Simulation summary

When KTiNbO5 in Pnma is calculated with r2SCAN meta-GGA, the volume is 14.1 Å³ per atom. We ran r2SCAN meta-GGA on Pb2(SO4)F2 (lead fluoride sulfate) in C2/c and found that its volume is 14.5 Å³ per atom. Experimentally, it has a volume of 14.53 Å³/atom (diffraction). When Mg2(PO4)Cl in Pna2_1 is calculated with r2SCAN meta-GGA, the volume is 13.1 Å³ per atom. We ran r2SCAN meta-GGA on Hf3Mo3Ir2 in R32 and found that its volume is 17.1 Å³ per atom.